HfMnIrSn (F-43m) | MACE-MPA-0 (machine-learned potential) (remark: without LO-TO splitting) | maximum zone-center phonon frequency (no LO-TO splitting): 180 cm⁻¹
rock salt YN (Fm-3m, No. 225), +1.6% biaxial (110) strain at constant perpendicular cell length | MACE-MPA-0+D3(BJ) (machine-learned potential) (remark: without LO-TO splitting) | maximum zone-center phonon frequency (no LO-TO splitting): 198 cm⁻¹
Ca₄Ni₄Cd (C2/m, No. 12) | MACE-MPA-0 (machine-learned potential) (remark: without LO-TO splitting) | maximum zone-center phonon frequency (no LO-TO splitting): 210 cm⁻¹
NiAgCu₂ (P2/m, No. 10) | SevenNet-0 (machine-learned potential) (remark: without LO-TO splitting) | maximum zone-center phonon frequency (no LO-TO splitting): 251 cm⁻¹
CS₂ (P4₂/mnm, No. 136), 4 GPa | rVV10 (remark: without LO-TO splitting) | maximum zone-center phonon frequency (no LO-TO splitting): 1484 cm⁻¹ [lab value: CS2 (Cmce) at ambient pressure: highest zone-centre phonon 1530 cm⁻¹ (ATR infrared)]
NiGe₂ (Fm-3m, No. 225) | PBEsol (remark: without LO-TO splitting) | maximum zone-center phonon frequency (no LO-TO splitting): 210 cm⁻¹
BaAl2ZrO6 (R-3) | PBEsol (remark: without LO-TO splitting) | maximum zone-center phonon frequency (no LO-TO splitting): 640 cm⁻¹
AsCl₃ (R-3, No. 148), 6 GPa | MACE-MPA-0+D3(BJ) (machine-learned potential) (remark: without LO-TO splitting) | maximum zone-center phonon frequency (no LO-TO splitting): 342 cm⁻¹